In the lab, CrVO4 (Cmcm) shows an optical gap of 2.62 eV (from a Tauc plot for direct transitions, at room temperature, by optical absorption, on a pressed polycrystalline pellet). Calculations on orthorhombic CrVO4 in Cmcm, no. 63 with r2SCANh yield a r²SCANh bandgap Eg of 3.26 eV and a r²SCANh direct–fundamental gap difference of 0.24 eV.
With r2SCANh, we obtain for PbTi2O6 in P-31m, no. 162 a r²SCANh bandgap Eg of 2.30 eV and a r²SCANh direct–fundamental gap difference of 0.40 eV.